Computed values

We ran DFT-r2SCAN on the (112) surface of HfTi2Al (I4/mmm) and found that its electron work function is 4.28 eV. When BaGeC (Cmcm) is calculated with DFT (LDA), the density is 5.28 g/cm3, the energy relative to competing phases is 8 meV/atom and the density of states at the Fermi level is 0.28 per eV per atom. When Mg2OSe (Pmmn) is calculated with DFT-HSE06, the calculated band-gap energy is 3.57 eV. When the (0001) surface of TlBiS2 (P63/mmc) is calculated with DFT-r2SCAN, the surface energy γ is 0.19 J m-2. We ran evGW0 on PSeBr (P2_1/c) and found that its calculated band-gap energy is 3.29 eV. We ran a hybrid's calculation of manganese's light (HSE06 ΔSCF on r²SCAN+U's structure, scaled to measurement) on low-pressure magnesium boron nitride and found that its photon energy of Mn(II) emission is 2.05 eV. We ran r²SCAN+rVV10 on WBaS4 (Pnma) and found that its density is 4.54 g/cm3 and its crystal binding energy relative to isolated atoms is 5.06 eV atom⁻¹. When a (103)-oriented surface of Al4Co5Fe (P4/mmm) is calculated with DFT-r2SCAN, the surface energy γ is 2.61 J m-2.